Calculated properties

SCAN0 run on Ag3VSe4 (space group P-43m), neutral V-on-Ag antisite, 32-atom cell (remark: doubtful: the run may have ended in a false, metastable or unconverged electronic or spin state) finished: calculated largest energy gap near the Fermi level = 2.201 eV, calculated E_gap (HOMO-LUMO) = 2.201 eV, total spin moment ms of the cell = 2 Bohr magnetons, maximum local spin moment = 1.197 Bohr magnetons
DFT-PBEsol run on Bi₃SbTe₆ (space group P2₁/m), Zr_{Bi} center (site 2 of 3), 1 in every 12 substituted finished: calculated largest energy gap near the Fermi level = 0.590 eV, calculated E_gap (HOMO-LUMO) = 0.000 eV
M11 run on Zn₂PN₃ (space group Cmc2₁), Ge_{P} center, 1 in every 6 substituted finished: calculated largest energy gap near the Fermi level = 6.639 eV, calculated E_gap (HOMO-LUMO) = 0.000 eV; vs experimental value: undoped Zn2PN3 (Cmc21): band gap 4.2 eV (powder, N K-edge X-ray emission and absorption spectroscopy)
hybrid DFT (HSE06) run on lithium orthotantalate (Li₃TaO₄) (space group I-43m), Va_{Li}⁰ center, periodic cell with 32 atoms finished: calculated largest energy gap near the Fermi level = 5.239 eV, calculated E_gap (HOMO-LUMO) = 0.000 eV, total spin moment ms of the cell = 1 Bohr magnetons, maximum local spin moment = 0.189 Bohr magnetons; vs experimental value: undoped Li3TaO4 (alloy, Fm-3m): band gap 4.65 eV
hybrid DFT (HSE06) run on LiLa₂AuO₂Se₂ (space group P-4m2), Se_{Au}⁰ center, periodic cell with 32 atoms (remark: doubtful: the cells may differ in a second way, such as a distortion that only some of them made, so their differences needn't come from the stated change) finished: calculated largest energy gap near the Fermi level = 1.722 eV, calculated E_gap (HOMO-LUMO) = 1.024 eV
DFT (r2SCAN) run on TlPS₃ (space group Immm), S_{P}⁰ center, periodic cell with 40 atoms finished: calculated largest energy gap near the Fermi level = 1.025 eV, calculated E_gap (HOMO-LUMO) = 0.468 eV
DFT (r2SCAN) run on majindeite (Mg₂Mo₃O₈), Cd_{Mg} center (6-fold site), 1 in every 4 substituted (remark: doubtful: a label or description may not fit the structure that was computed) finished: calculated largest energy gap near the Fermi level = 0.935 eV, calculated E_gap (HOMO-LUMO) = 0.935 eV
rSCAN run on scheelite-type zirconium silicate finished: calculated largest energy gap near the Fermi level = 4.707 eV, calculated E_gap (HOMO-LUMO) = 4.707 eV; vs experimental value: ZrSiO4 (phase not stated): band gap 6.5 eV
M08-HX run on wurtz-stannite Ag₂CdSiS₄, Tl_{Cd} center, 1 in every 4 substituted (remark: doubtful) finished: calculated largest energy gap near the Fermi level = 2.641 eV; vs experimental value: undoped Ag2CdSiS4 (Pmn21): band gap 2.56 eV (powder, diffuse reflectance)
r²SCAN+D3(BJ) run on HfSn₄S₃Se₇ (space group P3m1), S_{Se}⁰ center (site 3 of 7), periodic cell with 45 atoms finished: calculated largest energy gap near the Fermi level = 0.515 eV, calculated E_gap (HOMO-LUMO) = 0.515 eV
hybrid DFT (HSE06) run on potassium tritelluride (K₂Te₃) (space group Pnma), S_{Te} center (6-fold site), 1 in every 24 substituted finished: calculated largest energy gap near the Fermi level = 1.173 eV, calculated E_gap (HOMO-LUMO) = 1.173 eV
DD-RSH-CAM run on Sc2S3 (space group C2/c), neutral Sc vacancy (site 2 of 2), 30-atom cell (remark: doubtful: the moment doesn't fit the electron count, so bands are partly filled on this k-mesh) finished: calculated largest energy gap near the Fermi level = 1.409 eV, calculated E_gap (HOMO-LUMO) = 0.000 eV, total spin moment ms of the cell = 1.997 Bohr magnetons, maximum local spin moment = 0.416 Bohr magnetons; vs experimental value: undoped Sc2S3 (Fddd): band gap 2.8 eV
hybrid DFT (HSE06) run on M-type LuTaO4 (space group C2/c), Ag substituting for Lu, 25% Ag finished: calculated largest energy gap near the Fermi level = 3.522 eV, calculated E_gap (HOMO-LUMO) = 1.439 eV
M11 run on hafnium germanate (HfGeO₄) (space group C2/c), Rh_{Ge} center, 1 in every 4 substituted (remark: doubtful) finished: calculated largest energy gap near the Fermi level = 7.858 eV
DD-RSH-CAM run on kesterite-type CZTS, Pd_{Zn} center, 1 in every 4 substituted finished: calculated largest energy gap near the Fermi level = 0.648 eV, calculated E_gap (HOMO-LUMO) = 0.000 eV, maximum local spin moment = 0.000 Bohr magnetons
hybrid DFT (HSE06) run on KCuS (space group Pnma), Te_{S} center, 1 in every 8 substituted finished: calculated largest energy gap near the Fermi level = 3.010 eV, calculated E_gap (HOMO-LUMO) = 3.010 eV
r²SCAN+rVV10 run on rock-salt yttrium nitride (space group Fm-3m) finished: calculated largest energy gap near the Fermi level = 0.561 eV, calculated E_gap (HOMO-LUMO) = 0.561 eV; vs experimental value: band gap 1.5 eV
vdW-DF-cx run on SiSn (space group F-43m) finished: calculated largest energy gap near the Fermi level = 0.468 eV, calculated E_gap (HOMO-LUMO) = 0.468 eV
hybrid DFT (HSE06) run on AgCu₂PS₄ (space group Pmn2₁), Au_{Cu} center, 1 in every 8 substituted finished: calculated largest energy gap near the Fermi level = 2.559 eV, calculated E_gap (HOMO-LUMO) = 2.559 eV
vdW-DF-cx run on Ba₂MgGe₂O₇ (space group P-42₁m) finished: calculated largest energy gap near the Fermi level = 3.843 eV, calculated E_gap (HOMO-LUMO) = 3.843 eV
DD-RSH-CAM run on potassium tetrafluoroargentate(III) (KAgF₄) (space group I4/mcm), Cd_{Ag} center, 1 in every 4 substituted (remark: doubtful) finished: calculated largest energy gap near the Fermi level = 5.233 eV
hybrid DFT (HSE06) run on Ga₇P₃As₃Sb (space group Cm) finished: calculated largest energy gap near the Fermi level = 0.590 eV, calculated E_gap (HOMO-LUMO) = 0.590 eV
DFT (LDA) run on AsSeCl, As_{Se}⁰ center in a sheet, periodic cell with 36 atoms finished: calculated largest energy gap near the Fermi level = 1.346 eV, calculated E_gap (HOMO-LUMO) = 0.000 eV
r²SCANh run on rhombohedral potassium niobate (space group R3m), Bi_{Nb} center, 1 in every 7 substituted finished: calculated largest energy gap near the Fermi level = 3.022 eV, calculated E_gap (HOMO-LUMO) = 3.022 eV
hybrid DFT (HSE06) run on LiCrBr₄, Cr_{Li}⁰ center in a sheet, periodic cell with 36 atoms (remark: doubtful) finished: calculated largest energy gap near the Fermi level = 1.522 eV, calculated E_gap (HOMO-LUMO) = 1.522 eV
hybrid DFT (HSE06) run on chalcopyrite AgInSe2 (space group I-42d), P substituting for Se, 1 in 20 finished: calculated largest energy gap near the Fermi level = 0.794 eV, calculated E_gap (HOMO-LUMO) = 0.000 eV; vs experimental value: undoped AgInSe2 (chalcopyrite, I-42d): band gap 1.24 eV
HSE06+D3(BJ) run on TiSn₄S₂Se₈ (space group P3m1), Cl_{S} center (site 2 of 2), 1 in every 6 substituted finished: calculated largest energy gap near the Fermi level = 0.488 eV, calculated E_gap (HOMO-LUMO) = 0.000 eV
HSE12 run on Ga₅Al₃N₈ (space group R3m), B_{Ga} center (site 4 of 5), 20% B doping finished: calculated largest energy gap near the Fermi level = 3.959 eV, calculated E_gap (HOMO-LUMO) = 3.959 eV
HSEsol run on Cu2HgBr3I (space group Cm) finished: calculated largest energy gap near the Fermi level = 1.528 eV, calculated E_gap (HOMO-LUMO) = 1.528 eV
hybrid DFT (HSE06) run on cubic cesium cadmium chloride (space group Pm-3m), Sb_{Cd} center, 1 in every 8 substituted finished: calculated largest energy gap near the Fermi level = 3.025 eV, calculated E_gap (HOMO-LUMO) = 0.000 eV; vs experimental value: undoped CsCdCl3 (P63/mmc): optical gap 4.75 eV (optical absorption)
hybrid DFT (HSE06) run on magnesium metavanadate (MgV₂O₆) (space group C2/m), Se_{V} center, 1 in every 6 substituted finished: calculated largest energy gap near the Fermi level = 1.564 eV, calculated E_gap (HOMO-LUMO) = 1.467 eV, total spin moment ms of the cell = 1 Bohr magnetons, maximum local spin moment = 0.206 Bohr magnetons
hybrid DFT (HSE06) run on Na₂AgPO₄ (space group I-42m) finished: calculated largest energy gap near the Fermi level = 3.392 eV, calculated E_gap (HOMO-LUMO) = 3.392 eV